First-principles data

## KNbO3 (R-3, rhombohedral)
hybrid DFT (HSE06) results
cell volume per atom: 18.1 Å^3/atom
observed: KNbO3 (P4mm): volume 12.98 Å³/atom (diffraction)

## PrPtCd4 (Cmcm)
DFT (r2SCAN) results
cell volume per atom: 23.2 Å^3/atom

## Ti4CdInC2 (P-6m2, hexagonal)
DFT (r2SCAN) results
cell volume per atom: 15.0 Å^3/atom

## Ge2TeI2 (R3m, rhombohedral)
vdW-DF-cx results
cell volume per atom: 31.5 Å^3/atom

## TlTaF6 (R-3, rhombohedral)
DFT (r2SCAN) results
cell volume per atom: 16.3 Å^3/atom

## Li2MgGeO4 (Pmn21, orthorhombic)
DFT (r2SCAN) results
cell volume per atom: 10.7 Å^3/atom

## RbPb2Cl5 (I4/mcm, tetragonal)
r²SCAN+rVV10 results
cell volume per atom: 27.8 Å^3/atom

## K3WO3F3 (R3, rhombohedral)
r²SCAN+rVV10 results
cell volume per atom: 16.7 Å^3/atom

## BaBe2B2N4 (Amm2, orthorhombic)
DFT (r2SCAN) results
cell volume per atom: 13.9 Å^3/atom

## AcTh2BiSb2 (P-3m1)
DFT (r2SCAN) results
cell volume per atom: 35.0 Å^3/atom

## Rb3Ga4AsBr12 (I23, cubic)
r²SCAN+rVV10 results
cell volume per atom: 32.0 Å^3/atom

## Na4Zr3S14 (C2/c, monoclinic)
r²SCAN+rVV10 results
cell volume per atom: 23.5 Å^3/atom

## LiVIrIn (F-43m, cubic)
DFT (r2SCAN) results
cell volume per atom: 14.8 Å^3/atom

## ordered Na0.25Li0.75I (P21, monoclinic)
r²SCAN+rVV10 results
cell volume per atom: 34.5 Å^3/atom

## TiTeSe (F-43m)
DFT (r2SCAN) results
cell volume per atom: 25.9 Å^3/atom

## GeB2O5 (C2221)
DFT (r2SCAN) results
cell volume per atom: 13.3 Å^3/atom

## Ti7C4O4 (P-3m1, trigonal)
r²SCAN+rVV10 results
cell volume per atom: 10.3 Å^3/atom

## Y6WO12 (R-3, rhombohedral)
hybrid DFT (HSE06) results
cell volume per atom: 13.4 Å^3/atom
observed: volume 13.48 Å³/atom (diffraction)

## MgNb2H4 (R-3m, rhombohedral)
DFT (r2SCAN) results
cell volume per atom: 9.7 Å^3/atom

## Cs2Ti2O5 (C2/m, monoclinic)
hybrid DFT (HSE06) results
cell volume per atom: 18.1 Å^3/atom

## Ca3C2H2(CN2) (Cm)
r²SCAN+rVV10 results
cell volume per atom: 14.4 Å^3/atom

## Ni2BeSi (P4/mmm, tetragonal)
DFT (r2SCAN) results
cell volume per atom: 9.8 Å^3/atom

## Li9Lu (R-3m, rhombohedral), no spin
DFT (r2SCAN) results
cell volume per atom: 21.6 Å^3/atom

## OsSbP (P21/c)
DFT (r2SCAN) results
cell volume per atom: 18.0 Å^3/atom

## RuIr4PtBe4 (P4/mmm, tetragonal)
DFT (PBEsol) results
cell volume per atom: 11.4 Å^3/atom

## Li4Sc2Si2O9 (P1, triclinic)
DFT (r2SCAN) results
cell volume per atom: 12.1 Å^3/atom

## CuTlInGa3 (P4/nmm, tetragonal), no spin
DFT (r2SCAN) results
cell volume per atom: 20.8 Å^3/atom

## KPO3 (P21/c, monoclinic)
DFT (r2SCAN) results
cell volume per atom: 15.0 Å^3/atom
observed: KPO3 (Pnma): volume 17.11 Å³/atom (diffraction)

## ordered PtAs1.5P0.5 (R-3, rhombohedral)
DFT (r2SCAN) results
cell volume per atom: 17.5 Å^3/atom

## K2PtSb2 (Cmcm, orthorhombic)
r²SCAN+rVV10 results
cell volume per atom: 34.1 Å^3/atom

## RbGeCl3 (P-3m1)
r²SCAN+rVV10 results
cell volume per atom: 31.4 Å^3/atom
observed: RbGeCl3 (P21/m): volume 30.86 Å³/atom (diffraction)

## FrUNbO6 (P41, tetragonal)
DFT (r2SCAN) results
cell volume per atom: 17.9 Å^3/atom